Calculated properties

tetragonal Al$_{4}$GaP$_{5}$ (I$\bar{4}$), +0.5% (110) biaxial strain
functional: DFT (r2SCAN)
static ε$_{r}$: 9.9

α-ZnP2 (P43212), -2.25% uniaxial strain along [001], other dimensions held
functional: DFT (r2SCAN)
static ε$_{r}$: 9.9
experiment: unstrained ZnP2 (P21/c): static permittivity 9.1 (along a)

orthorhombic Al$_{2}$O$_{8}$PSb (Cmmm)
functional: DFT (PBEsol)
static ε$_{r}$: 11.9

orthorhombic AlBGaP$_{3}$ (C222$_{1}$)
functional: DFT (PBEsol)
static ε$_{r}$: 12.2

tetragonal Ag$_{2}$KO$_{4}$V (I$\bar{4}$2m), under 2.5 GPa pressure
functional: DFT (r2SCAN)
static ε$_{r}$: 12.5

trigonal Br$_{6}$CdCsY (P312)
functional: DFT (PBEsol)
static ε$_{r}$: 7.3

ZnTiO3 (P-1), -1% biaxial strain in the (001) plane
functional: DFT (PBEsol)
static ε$_{r}$: 14.8
experiment: unstrained ZnTiO3 (R-3): static permittivity 20 (at 1 MHz)

cubic LuO$_{6}$PSr$_{2}$ (Fm$\bar{3}$m), initial structure: C2/m
functional: DFT (r2SCAN)
static ε$_{r}$: 19.0

Au3NbSeS2Te (Cm)
functional: DFT (PBEsol)
remark: doubtful
static ε$_{r}$: 9.6

orthorhombic AgAuCs$_{2}$S$_{4}$Ti (C222), under 0.5 GPa pressure
functional: DFT (r2SCAN)
static ε$_{r}$: 8.7

Ga2Al2P3As (Fmm2)
functional: DFT (r2SCAN)
static ε$_{r}$: 10.8

trigonal HfO$_{6}$SnTi (P312), under 3 GPa pressure
functional: DFT (r2SCAN)
static ε$_{r}$: 29.4

rhombohedral AgI$_{6}$LiPb$_{2}$ (R3), under 2 GPa pressure
functional: DFT (r2SCAN)
static ε$_{r}$: 16.0

Sr2In2O5 (I-42m)
functional: DFT (PBEsol)
static ε$_{r}$: 11.7

tetragonal La$_{2}$O$_{5}$Pd$_{2}$ (P4$_{2}$/m)
functional: r2SCAN+D3(BJ)-ATM
static ε$_{r}$: 17.3

rhombohedral Mg$_{4}$S$_{3}$Se$_{2}$Zn (R3m)
functional: DFT (r2SCAN)
static ε$_{r}$: 7.0

tetragonal CdN$_{2}$Si (I$\bar{4}$2d), under 20 GPa pressure
functional: r2SCAN+D3(BJ)-ATM
static ε$_{r}$: 9.5

Cl6In2NaSc (R3)
functional: DFT (PBEsol)
static ε$_{r}$: 18.0

RaPbTeO6 (P312)
functional: DFT (PBEsol)
static ε$_{r}$: 11.5

monoclinic BiFO$_{2}$Pb (P2$_{1}$/m), +1.5% [001] uniaxial strain
functional: DFT (PBEsol)
static ε$_{r}$: 24.5

cubic Be$_{4}$OSe$_{3}$ (P$\bar{4}$3m), -2% [110] uniaxial strain
functional: DFT (PBEsol)
static ε$_{r}$: 9.6

tetragonal GeRb$_{2}$Te$_{4}$Zn (I$\bar{4}$2m)
functional: DFT (PBEsol)
remark: doubtful
static ε$_{r}$: 11.6

orthorhombic Ge$_{2}$O$_{8}$SiSn (Cmmm)
functional: DFT (PBEsol)
static ε$_{r}$: 14.7

tetragonal BeLi$_{2}$SiTe$_{4}$ (I$\bar{4}$)
functional: DFT (PBEsol)
static ε$_{r}$: 9.0